Calculated properties

Compound	Space group	Case	Method	Remark	Result	observed
SeBr3	Cm	-	TASK	doubtful	harmonic average of the effective mass of holes over crystal directions 3.270 m0	-
Ti2Ag5	I4/mmm	-	DFT (LDA)	-	average volume per atom 16.0 A^3/atom	-
Ag2AlGaSTe3	P1	-	MACE-MPA-0 (machine-learned potential)	-	average volume per atom 29.1 A^3/atom	-
KCaHgSb	P-43m	on the lattice of KBaHgSb	DFT-r2SCAN	-	average nearest-neighbor distance 3.441 Å; ⟨d⟩ from the Ca site to its 8 NNs 3.462 Å	-
MgCdZnSe3	P6_3mc	at 3 GPa	DFT-HSE06	-	cell parameter a 4.116 Å; lattice constant c 20.29 Å; volumetric mass density 4.897 g/cc; average nearest-neighbor distance 2.495 Å; shortest Mg nearest-neighbour distance 2.518 Å; longest Mg bond length in the first coordination shell 2.537 Å	-
WZ aluminum arsenide	-	+2% uniaxial strain along [0001], other dimensions held	rVV10	-	harmonic average of the effective mass of holes over crystal directions 0.226 m0; energy relative to the unstrained structure 4.014 meV atom⁻¹; uniaxial stress σ (positive in tension) 2.678 GPa	-
C3H6N8	P-1	at 1 GPa	HSEsol	doubtful	harmonic average of the effective mass of holes over crystal directions 2.848 m0	-
Nb4Mo	I4/m	-	DFT-PBEsol	-	average volume per atom 17.0 A^3/atom	-
CHN5O3	Cc	-1.6% uniaxial strain along [001]	HSE06+D3	-	cell parameter a 8.022 Å; b-axis lattice constant 9.238 Å; lattice constant c 6.213 Å; volumetric mass density 1.921 g/cc; average nearest-neighbor distance 1.221 Å; shortest O nearest-neighbour distance 1.014 Å	CHN5O3 (Cc): a = 7.995, b = 9.14, c = 6.227 Å (single crystal, 173 K, single-crystal X-ray diffraction, on the paper's own axes)
Sc3GeN	Pm-3m	at 12 GPa	DFT-r2SCAN	-	average volume per atom 15.1 A^3/atom	-
BaAgPSe4	I-4	-	DFT-HSE06	-	formation energy from the elements -0.77 eV/atom	-
Pt2Cu3	I4/mmm	-	DFT-r2SCAN	-	volumetric mass density 14.73 g/cc; average nearest-neighbor distance 2.571 Å; cell parameter a 2.759 Å; lattice constant c 17.20 Å; ⟨d⟩ from the Pt site to its 14 NNs 2.781 Å	-
AgSbH6	I4/mmm	-	WC	-	density of states within about 0.4 eV of the Fermi energy 0.128 states/eV per atom	-
Hf2TiTe6	C2/m	+2% biaxial strain in the (100) plane	r2SCAN+rVV10	-	density of states within about 0.2 eV of the Fermi energy 0.258 states/eV per atom	-
Tl2PbBr4	C2/m	-	DFT-PBEsol	-	calculated E_g (direct) 1.777 eV	-
Sr3Sc2O7	I4/mmm	+0.75% biaxial strain in the (001) plane	DFT-r2SCAN	-	ε_⊥ (normal to the (001) plane) -0.422 %	-
Cd2SnO4	Fddd	-	DFT-r2SCAN	-	conduction-band effective mass 0.18 m0	Cd2SnO4 (phase not stated): electron mass = 0.36 m_e (film, 7e+20 carriers per cm³, 298 K, degenerate n-type, sputtered, from real permittivity, optical Drude analysis)
Fe5CoPd2Ni2	P4/mmm	+1% biaxial strain in the (001) plane	PBEsol+DMFT	-	maximum dynamically screened moment of a d shell in the paramagnetic state 2.630 μB; highest instantaneous on-site magnetic moment of the d electrons 2.813 μB	-
Fe2Ir4Ni3	C2/m	-	PET-OMat-S (machine-learned potential)	not the ground state	lowest zone-center optical phonon frequency (negative if imaginary) 89.91 cm^-1	-
Nb3TiSi2Sn2	P-3m1	P-3m1 order with 20% unlike pairs	AM05	doubtful: it includes the strain energy of another functional's geometry	relative energy E_rel (reference: P3m1 ordering) 0.645 meV atom⁻¹	-
Cd5ZnS3Se3	P3m1	-	DFT-r2SCAN	-	conduction-band effective mass 0.13 m0	-
Ti4C3	R-3m	-	SevenNet-l3i5 (machine-learned potential)	-	average volume per atom 11.6 A^3/atom	-
Ti2Co	Fd-3m	-	DFT-PBEsol	-	average volume per atom 14.1 A^3/atom	-
Mo2Sb3	R-3c	-	PBEsol+DMFT	-	maximum dynamically screened moment of a d shell in the paramagnetic state 0.293 μB; highest instantaneous on-site magnetic moment of the d electrons 1.802 μB; quasiparticle mass enhancement 1.209	-
Ga2AlP3	Cm	+2% biaxial strain in the (010) plane, other dimensions held	DFT-PBEsol	-	harmonic average of the effective mass of holes over crystal directions 0.281 m0; energy relative to the unstrained structure 9.802 meV atom⁻¹; average of the two in-plane principal stresses (tension taken as positive) 3.867 GPa	-
Mg2Pb2ZnSe5	Imm2	-	DFT-PBEsol	-	average volume per atom 29.8 A^3/atom	-
CdNi5	Cmmm	-	rVV10	-	density of states within about 0.2 eV of the Fermi energy 1.451 states/eV per atom; spin polarization P close to the Fermi level -67.93 %; highest spin moment of any atom 0.509 μB; E_MCA (positive: easy axis, negative: easy plane) -0.007 meV atom⁻¹; magnetocrystalline anisotropy constant K (K > 0 for an easy axis) -0.093 MJ/m³; atomic orbital magnetic moment (most magnetic element) 0.044 μB	-
CdOsBr6	R-3	-	v2-sregTM	doubtful: the cells may be in different spin or electronic states, so their differences needn't come from the stated change	density of states within about 0.2 eV of the Fermi energy 0.958 states/eV per atom	-
CuPdTi2	Pm	-	DFT-r2SCAN	-	density of states within about 0.2 eV of the Fermi energy 0.858 states/eV per atom; Fermi-surface average of v_F 2.916 10⁵ m/s	-
SrPdCl6	R-3	-	DFT-PBEsol	-	conduction-band effective mass 2.07 m0	-
ReMoPBi3	Cm	-	MGGAC	-	calculated E_gap 0.00 eV	-
ordered Sr0.5Ca1.5Si0.5Ge0.5	P1	-	DFT-r2SCAN	-	volumetric mass density 2.928 g/cc; average nearest-neighbor distance 3.059 Å; cell parameter a 9.291 Å; b-axis lattice constant 9.291 Å; lattice constant c 10.30 Å	-